{"compound": "monoclinic PbBrF", "space_group": "C2/m", "method": "r2SCAN meta-GGA", "volume [Å³ per atom]": 26.2, "measured": "PbBrF (P4/nmm): volume 22.10 Å³/atom (diffraction)"}
{"compound": "tetragonal IrFe3Y4Si4", "space_group": "P-4m2", "method": "r2SCAN meta-GGA", "volume [Å³ per atom]": 18.3}
{"compound": "hexagonal Zn6Ni4LaCa", "space_group": "P6/mmm", "system": "no spin", "method": "r2SCAN meta-GGA", "volume [Å³ per atom]": 15.7}
{"compound": "PtAu2In4Al2", "space_group": "P-3m1", "method": "r2SCAN meta-GGA", "volume [Å³ per atom]": 21.4}
{"compound": "Ba2Ni3F12", "space_group": "R-3", "method": "r2SCAN+U", "volume [Å³ per atom]": 14.1}
{"compound": "triclinic VFe3O6", "space_group": "P-1", "method": "r2SCAN+U", "volume [Å³ per atom]": 11.1}
{"compound": "δ-AlO2H", "space_group": "Pmn2_1", "method": "PBE0", "volume [Å³ per atom]": 7.0, "measured": "volume 7.05 Å³/atom (diffraction)"}
{"compound": "trigonal BeLa2Si3O10", "space_group": "P3_2", "method": "r2SCAN meta-GGA", "volume [Å³ per atom]": 12.3}
{"compound": "tetragonal Li4GeS4", "space_group": "I-4", "method": "r2SCAN meta-GGA", "volume [Å³ per atom]": 20.2, "measured": "Li4GeS4 (Pnma): volume 18.59 Å³/atom (diffraction)"}
{"compound": "cubic IrRbCs2O6", "space_group": "Fm-3m", "method": "r2SCAN meta-GGA", "volume [Å³ per atom]": 19.3}
{"compound": "trigonal Ge2Sb2Te5", "method": "r2SCAN+D4", "volume [Å³ per atom]": 30.7}
{"compound": "rhombohedral Fe2KO4", "space_group": "R-3", "method": "r2SCAN meta-GGA", "volume [Å³ per atom]": 14.8}
{"compound": "hexagonal PbHgSr", "space_group": "P6_3mc", "method": "r2SCAN meta-GGA", "volume [Å³ per atom]": 30.5}
{"compound": "orthorhombic Pt3MnO4", "space_group": "Cmmm", "method": "r2SCAN+U", "volume [Å³ per atom]": 13.1}
{"compound": "tetragonal Mn24Na5O48", "space_group": "P4/m", "method": "r2SCAN+U", "volume [Å³ per atom]": 10.8}
{"compound": "W2O3", "space_group": "R-3c", "system": "no spin", "method": "DFT (PBE)", "volume [Å³ per atom]": 10.8}